We ran r²SCAN on thorium iridium silicide (ThIr3Si2) (#74) and found that its ΔEf is -1.02 eV atom⁻¹. When ThGe(PO4)2 (#7) (spin-paired calculation) is calculated with r²SCAN, the ΔEf is -2.66 eV atom⁻¹. When WNiSi (Cmcm) is calculated with r²SCAN, the ΔEf is -0.42 eV atom⁻¹. We ran r²SCAN on CaFe2O4-type BaGd2O4 and found that its ΔEf is -3.48 eV atom⁻¹. We ran r2SCAN+D4 on gold thorium nitride (AuThN) (#166) and found that its ΔEf is -1.39 eV atom⁻¹. Experiment gives YOF (R-3m) a formation enthalpy of -1235 kJ/mol (powder, 298 K, oxide melt drop solution calorimetry). When rhombohedral yttrium oxide fluoride is calculated with r²SCAN, the ΔEf is -4.21 eV atom⁻¹. Experiment gives AlSb (F-43m) a formation enthalpy of -12.034 kcal/mol (298 K). We ran r²SCAN on wurtzite AlSb (P63mc) and found that its ΔEf is -0.26 eV atom⁻¹. We ran r2SCAN+rVV10 on sodium calcium arsenide (NaCaAs) (#216) and found that its ΔEf is -1.04 eV atom⁻¹.